PBE gives BaCdPF in P4/nmm (+3% biaxial strain in the (001) plane) a mean atomic volume of 23.7 Å^3/atom.

PBEsol gives LuVO3 in Pm-3m (remark: doubtful) a magnetization M of 0.11 μ_B/atom.

PBE predicts that KLaTi2O6 in No. 123 (on the lattice of KLaHf2O6) has a mean nearest-neighbour (NN) spacing of 2.228 angstrom and a Ti-site bond length averaged over the 6 nearest neighbours of 2.077 angstrom.

PBE gives Sc2YN3 in No. 139 an enthalpy of formation of -1.87 eV atom⁻¹.

EAM (force field) gives CoNiCu in No. 156 an elastic stiffness constant C44 of 60.02 GPa, a Poisson's ratio (Voigt–Reuss–Hill average) of 0.302, an aggregate compressional wave velocity V_P of 5.282 km/s, a S-wave velocity of the polycrystalline material of 2.810 km/s and a Debye temperature Θ_D from the average sound velocity of 417.1 K.

PBEsol predicts that Ta2NbGe3Si3 in No. 5 (+1.5% uniaxial strain along [100]) has a longest center-to-vertex distance in the Ge coordination polyhedron of 2.877 angstrom and a mean transverse strain ε_trans of -0.255 %.

In experiments on unstrained NbRh (B19, Pmma), the band gap is 0 eV (a metal, no gap). SCAN predicts that NbRh in No. 51 (+1.5% shear strain between [010] and [100]) has a computed bandgap energy of 0.00 eV.

PBEsol gives AlCu in P21/m (+2% biaxial strain in the (010) plane, other dimensions held) (remark: doubtful) an E(ε) − E(0) of 8.177 meV/atom.

PBEsol gives MgCu4Sn in No. 216 (+2% uniaxial strain along [110]) a mean density of states in a window of roughly ±0.2 eV centred on E_F of 0.154 states/eV per atom, an E(ε) − E(0) of 2.756 meV/atom and a uniaxial normal stress (compression negative) of 3.190 GPa.

HSE06@PBE predicts that ordered MoS0.25Se1.75 in No. 6 has a computed bandgap energy of 1.13 eV.

PET-MAD-S 1.6 (machine-learned potential) gives Na2SiO3 (disodium metasilicate) in No. 36 (-1.2% biaxial strain in the (010) plane) an E(ε) − E(0) of 1.392 meV/atom and a mean in-plane stress (negative in compression) of -1.486 GPa.

PBE predicts that ordered ZnS0.5Se0.5 in No. 156 has an enthalpy of formation of -0.74 eV atom⁻¹.

WC predicts that TaNbN in Cm has a mean density of states in a window of roughly ±0.2 eV centred on E_F of 0.372 states/eV per atom.

Measurements on unstrained YAs (Fm-3m) find a density of 5.59 g/cm³ (298 K). PBEsol gives NaCl-type yttrium monoarsenide (-2.25% uniaxial strain along [001]) a density of 5.841 g/cm³, a mean nearest-neighbour (NN) spacing of 2.808 angstrom, a minimum first-shell distance around As of 2.808 angstrom, a longest center-to-vertex distance in the As coordination polyhedron of 2.880 angstrom and a mean transverse strain ε_trans of 0.242 %.

PBE predicts that Sr2TiRuO6 in No. 87 has an enthalpy of formation of -2.46 eV atom⁻¹.

mBJ gives MgZnO2 in P3m1 (+3% biaxial strain in the (0001) plane, other dimensions held) a directional harmonic mean hole mass ⟨1/m_h*⟩⁻¹ of 1.564 m0.

When PtS2 (P-3m1) is measured, the volume is 18.26 Å³/atom (diffraction). LDA predicts that PtS2 in P-3m1 has a mean atomic volume of 16.4 Å^3/atom.

PBE predicts that Fe7Co in No. 229 (-3% uniaxial strain along [110], other dimensions held) has a mean nearest-neighbour (NN) spacing of 2.411 angstrom, a minimum first-shell distance around Fe of 2.411 angstrom and a longest center-to-vertex distance in the Fe coordination polyhedron of 2.460 angstrom.

PBEsol predicts that Mg4H7F in Amm2 (-1.5% uniaxial strain along [010], other dimensions held) (remark: without LO-TO splitting) has a highest phonon wavenumber at q = 0 (without LO–TO splitting) of 1502 cm⁻¹.

PBE+D3(BJ) predicts that AlB7N6P2 in Cm (at 3 GPa) has an a of 24.85 angstrom, a b of 2.714 angstrom, a unit-cell parameter c of 4.780 angstrom, a density of 2.577 g/cm³, a mean nearest-neighbour (NN) spacing of 1.529 angstrom and a minimum first-shell distance around Al of 1.703 angstrom.

GFN1-xTB (tight binding) predicts that ordered In0.5Ga0.375Al0.125N in No. 81 has a polycrystalline shear modulus in the Voigt-Reuss-Hill approximation of 38.79 GPa, a Young's modulus (Voigt–Reuss–Hill average) of 101.4 GPa, an elastic stiffness constant C11 of 124.7 GPa, an elastic stiffness constant C12 of 69.93 GPa, an elastic stiffness constant C13 of 69.27 GPa and an elastic stiffness constant C33 of 121.0 GPa.

Measurements on BN (cubic, F-43m) find a shear modulus of 405 GPa (polycrystal, 298 K). Measurements on BN (hexagonal, P63/mmc) find a Young's modulus of 35 GPa (ceramic, hot-pressed, perpendicular direction). optB88-vdW gives BN (boron nitride) in No. 187 a polycrystalline shear modulus in the Voigt-Reuss-Hill approximation of 96.62 GPa, a Young's modulus (Voigt–Reuss–Hill average) of 236.2 GPa, an elastic stiffness constant C11 of 890.5 GPa, an elastic stiffness constant C12 of 198.2 GPa and an elastic stiffness constant C13 of -0.38 GPa.

GFN1-xTB (tight binding) gives ordered Hf0.25Ti0.25Zr0.5S2 in No. 21 (-1.5% biaxial strain in the (100) plane) a mean atomic volume of 22.8 Å^3/atom.

r²SCAN gives Rb3Mg2FeF9 in P63/mmc a magnetization M of 0.27 μ_B/atom.